DFT results

Task: estimate the RPBE result for MoHfN2 (P-3m1) (remark: doubtful).
Answer: density of states within about 0.2 eV of the Fermi energy 0.297 states/eV per atom

Q: What does SevenNet-0 (machine-learned potential) give for GaAuO3 (C2/c)?
A: The heat of formation is -0.84 eV atom⁻¹.

Task: estimate the MACE-MPA-0 (machine-learned potential) result for LiKTe2 (P63/mmc).
Answer: cell volume per atom 36.3 Å^3/atom

Task: estimate the DFT (PBE) result for a sheet of ScGeGaTe4 (lattice parameters set to ScGeSbTe4 values).
Answer: density of states within about 0.2 eV of the Fermi energy 0.399 states/eV per atom

Q: What does B3PW91 give for GaLaTe3 (P3m1)?
A: The theoretical band gap is 1.00 eV.

Q: What does DFT (PBE) give for CuLiO (Cmme)?
A: The lattice constant a is 5.683 Å, the lattice parameter b is 6.097 Å, the c is 4.413 Å, the ρ_calc is 3.757 g cm⁻³ and the ⟨d_NN⟩ is 1.840 Å.

Task: estimate the SevenNet-l3i5 (machine-learned potential) result for Cd2Na (Fd-3m) (remark: without LO-TO splitting).
Answer: highest Γ-point phonon frequency 169 cm-1

Task: estimate the DFT (PBEsol) result for EuGeN2 (P3m1) (on the lattice of EuSiN2).
Answer: theoretical band gap 0.00 eV

Task: estimate the DFT (PBEsol) result for a sheet of MnBi2Te4 (+1.5% biaxial strain in its plane).
Answer: magnetic moment 0.71 Bohr magnetons per atom

Task: estimate the SCAN result for B2 RhZr.
Answer: cell volume per atom 17.4 Å^3/atom
In the lab, RhZr (Pm-3m) shows a volume of 17.89 Å³/atom (diffraction).

Q: What does MACE-MPA-0+D3(BJ) (machine-learned potential) give for Sn4SiSe10 (P-3m1) (remark: without LO-TO splitting)?
A: The highest Γ-point phonon frequency is 337 cm-1.

Task: estimate the PBE+D3(BJ) result for Ga2SeS (P3m1) (ε_[1-100] = +2%, uniaxial).
Answer: total energy per atom referenced to zero strain 2.415 meV per atom and σ_uniaxial (tensile > 0) 1.780 GPa

Q: What does DFT (PBEsol) give for Al2In2Ba (Imm2)?
A: The lattice constant a is 4.735 Å, the lattice parameter b is 4.745 Å, the c is 11.57 Å, the ρ_calc is 5.378 g cm⁻³ and the ⟨d_NN⟩ is 2.912 Å.

Q: What does EAM (force field) give for B2 AlNi (Pm-3m) (+2% uniaxial deformation along [111], cell otherwise fixed)?
A: The total energy per atom referenced to zero strain is 4.244 meV per atom and the σ_uniaxial (tensile > 0) is 5.801 GPa.

Q: What does GW (G0W0 from PBE) give for CSnO4 (C2)?
A: The theoretical minimum direct band gap is 3.274 eV.

Task: estimate the DFT (PBE) result for Al2Ga3InAs6 (Cm).
Answer: theoretical minimum direct band gap 0.202 eV

Task: estimate the r2SCAN meta-GGA result for In2AsSb (P4mm) (initialized in orthorhombic Pmm2).
Answer: heat of formation -0.05 eV atom⁻¹

Q: What does DFT (PBEsol) give for Ni2PtGeSi2 (Pmm2)?
A: The density of states within about 0.4 eV of the Fermi energy is 0.267 states/eV per atom, the G_Hill is 58.04 GPa and the Hill-averaged Young's modulus is 156.9 GPa.

Q: What does GW (G0W0 from PBEsol) give for MoSTe (Cm) (+4.5% uniaxial strain along [001], other dimensions held)?
A: The theoretical minimum direct band gap is 1.116 eV.

Q: What does DFT (PBE) give for VMgSrO4 (I4mm)?
A: The cell volume per atom is 12.2 Å^3/atom.

Task: estimate the DFT-LDA result for SnSi9C2 (Cm) (-3% uniaxial strain along [010], other dimensions held).
Answer: density of states within about 0.4 eV of the Fermi energy 0.156 states/eV per atom and σ_uniaxial (tensile > 0) -4.910 GPa

Task: estimate the DFT (PBEsol) result for rock-salt ZnO (biaxial ε_∥ = +0.8%, (001) plane).
Answer: cell volume per atom 9.8 Å^3/atom
In the lab, unstrained ZnO (P63mc) shows a volume of 11.90 Å³/atom (293 K, diffraction).

Task: estimate the PET-OMat-S (machine-learned potential) result for Co2GaAl (P4/mmm) (+3% uniaxial strain along [110]).
Answer: total energy per atom referenced to zero strain 7.268 meV per atom and σ_uniaxial (tensile > 0) 6.685 GPa

Q: What does PBEsol+D3 give for Ga3InSe4 (P3m1) (-1.5% biaxial strain in (0001), no Poisson relaxation)?
A: The theoretical minimum direct band gap is 0.800 eV.

Task: estimate the r2SCAN meta-GGA result for Hg7MgS6Se2 (P3m1).
Answer: ρ_calc 6.958 g cm⁻³, ⟨d_NN⟩ 2.560 Å, lattice constant a 4.219 Å, c 27.54 Å and ⟨d_NN⟩ (Hg site, 4-fold coordination) 2.598 Å

Q: What does HSE06@PBE give for In2Zn2O5 (P63/mmc)?
A: The theoretical band gap is 2.51 eV.
When In2Zn2O5 (phase not stated) is measured, the band gap is 2.9 eV (3.6e+20 carriers per cm³).

Task: estimate the PET-MAD-S 1.6 (machine-learned potential) result for Cu2FCl (P4/mmm).
Answer: heat of formation -0.68 eV atom⁻¹

Task: estimate the r2SCAN meta-GGA result for ZrNi (Pm-3m).
Answer: cell volume per atom 16.3 Å^3/atom
When ZrNi (Cmcm) is measured, the volume is 16.65 Å³/atom (diffraction).

Q: What does PBE+U give for TiGeO4 (Cmmm) (biaxial ε_∥ = +2%, (100) plane)?
A: The total energy per atom referenced to zero strain is 12.91 meV per atom and the average of the two in-plane principal stresses (tension taken as positive) is 9.388 GPa.

Task: estimate the r2SCAN meta-GGA result for CuK5S3 (P-62m) (lattice parameters set to K5NaS3 values).
Answer: theoretical minimum direct band gap 0.898 eV

Q: What does PET-OMat-S (machine-learned potential) give for Pt6FeMn (P4/mmm)?
A: The K_0 is 194 GPa.

Task: estimate the DFT (PBE) result for Al2NP (R3m) (+1.5% biaxial strain in (0001), no Poisson relaxation).
Answer: total energy per atom referenced to zero strain 5.203 meV per atom and average of the two in-plane principal stresses (tension taken as positive) 3.589 GPa